Simulation summary

Task: estimate the HSE06 result for tetragonal PbTiO3.
Answer: theoretical bandgap energy 2.86 eV

Task: estimate the SevenNet-0 (machine-learned potential) result for Sn3SiO8 [R-3].
Answer: ΔH_f -1.73 eV/atom

Q: What does BKS (force field) give for α-quartz SiO2 [P3221]?
A: The ΔE relative to P3121 is 0.00 meV atom⁻¹.

Q: What does PBEsol give for Re2N3F3 [C2] (+1.5% strain applied along the [001] axis)?
A: The strain energy is 1.004 meV atom⁻¹ and the longitudinal stress in uniaxial tension (+) or compression (−) is 1.979 GPa.

Q: What does PET-MAD-S 1.6 (machine-learned potential) give for Ba2Hf2P3F3 [P-6m2]?
A: The arithmetic mean of the Voigt and Reuss shear moduli is 7.95 GPa, the VRH Young's modulus is 20.90 GPa, the C11 is 18.38 GPa, the C12 is 14.29 GPa, the C13 is 4.19 GPa and the C33 is 120.9 GPa.

Q: What does PET-OMat-S (machine-learned potential) give for Al2AsSb [P3m1] (-1% (0001) biaxial strain)?
A: The strain energy is 2.209 meV atom⁻¹ and the average of the two in-plane principal stresses (tension taken as positive) is -1.311 GPa.

Task: estimate the rev-vdW-DF2 result for Cu2CdSnO4 [I4mm] (at 15 GPa).
Answer: DOS near E_F (about ±0.2 eV) 0.384 states/eV per atom

Q: What does HSE06@PBE give for Li6SiWO8 [Pm]?
A: The theoretical direct gap E_g,dir is 5.308 eV.

Q: What does LDA give for PbReS2Se2 [P3m1] (at 3 GPa)?
A: The DOS near E_F (about ±0.2 eV) is 0.890 states/eV per atom.

Q: What does LDA give for Ge6SeTe5 [Cm] (+2% (001) biaxial strain)?
A: The average volume per atom is 26.0 Å^3/atom.

In experiments on Ta2O5 (phase not stated), the band gap is 4.0 eV (n-type).
Q: What does LDA give for Ta2O5 [Pmmn]?
A: The theoretical bandgap energy is 2.19 eV.

Task: estimate the PBEsol result for BaCaAsI [Pmm2] (remark: without LO-TO splitting).
Answer: highest optical phonon frequency at Γ 233 1/cm

Q: What does MS2 give for cubic BaFeO3 [Pm-3m]?
A: The theoretical bandgap energy is 0.00 eV.

Task: estimate the PBE0 result for BaMg2Bi2 [P-3m1] (-3% (0001) biaxial strain).
Answer: theoretical direct gap E_g,dir 1.629 eV

Q: What does HSEsol give for Mg4TiSnO8 [F-43m]?
A: The theoretical direct gap E_g,dir is 4.657 eV.

Task: estimate the SCAN result for a 2D sheet of GeBi2Te4.
Answer: theoretical bandgap energy 1.09 eV

Measurements on GaSe (P63/mmc) find a highest zone-centre phonon of 306.4 cm⁻¹ (hexagonal layered (beta), single crystal, Raman scattering).
Q: What does PBE+D3(BJ) give for beta-GaSe [P63/mmc] (remark: without LO-TO splitting)?
A: The highest optical phonon frequency at Γ is 303 1/cm.

When unstrained GaP (F-43m) is measured, the density is 4.13 g/cm³ (theoretical density).
Q: What does PBEsol give for zinc-blende GaP [F-43m] (+1% strain applied along the [110] axis)?
A: The theoretical density is 4.126 g/cm3, the mean nearest-neighbour distance is 2.358 Å, the shortest Ga–neighbor distance in the first coordination shell is 2.358 Å, the maximum distance from Ga to its first-shell neighbors is 2.365 Å and the mean ε_trans is -0.230 %.

Task: estimate the PBE0@PBE result for AsSI [Pnma] (+2% biaxial (001) strain at constant perpendicular cell length).
Answer: theoretical bandgap energy 2.71 eV

Task: estimate the r²SCAN+D3(BJ) result for Nb2WMoS8 [P3m1].
Answer: average volume per atom 18.6 Å^3/atom

In experiments on Ti (P63/mmc), the volume is 17.66 Å³/atom (diffraction).
Task: estimate the rev-vdW-DF2 result for Ti [P6/mmm].
Answer: average volume per atom 16.8 Å^3/atom

Q: What does LDA give for ScAlN2 [P4/mmm]?
A: The C33 is 434.2 GPa and the C44 is 207.3 GPa.

Task: estimate the PBE+U result for NaFeAs2O7 [C2].
Answer: average volume per atom 12.8 Å^3/atom

Task: estimate the PET-MAD-S 1.6 (machine-learned potential) result for YGa2AlN4 [Pm].
Answer: arithmetic mean of the Voigt and Reuss shear moduli 68.71 GPa and VRH Young's modulus 181.1 GPa

Q: What does PBEsol give for CaS3 [Pmm2] (at 0.5 GPa)?
A: The theoretical bandgap energy is 0.00 eV.

Task: estimate the PBE+U result for BaTiO2S [P4/mmm] (at 5 GPa).
Answer: theoretical bandgap energy 0.85 eV

Task: estimate the RPBE result for Ti5TaC4 [P3m1].
Answer: DOS near E_F (about ±0.2 eV) 0.497 states/eV per atom, spin polarisation in the vicinity of the Fermi level 18.83 % and maximum local spin moment 0.206 μ_B

Experimentally, V2C (phase not stated) has a formation enthalpy of -147.28 kJ/mol (298 K).
Q: What does PBE give for V2C [P-3m1]?
A: The ΔH_f is -0.52 eV/atom.

Q: What does PBE give for Heusler MnNi2Ge [Fm-3m] (+3% uniaxial strain along [001])?
A: The total magnetic moment per atom is 0.95 μB per atom.

Q: What does PBE give for Cu2NiAl [Fm-3m]?
A: The average volume per atom is 12.1 Å^3/atom.

Task: estimate the PBEsol result for a 2D sheet of ZrNBr (biaxial in-plane strain ε = +2%).
Answer: hole effective mass m_h* harmonically averaged over directions 1.650 m0, strain energy 9.367 meV atom⁻¹ and avg. in-plane σ_2D (tension > 0) 4.013 N/m

Task: estimate the PBEsol result for In3PAsSb [Imm2] (remark: without LO-TO splitting).
Answer: highest optical phonon frequency at Γ 284 1/cm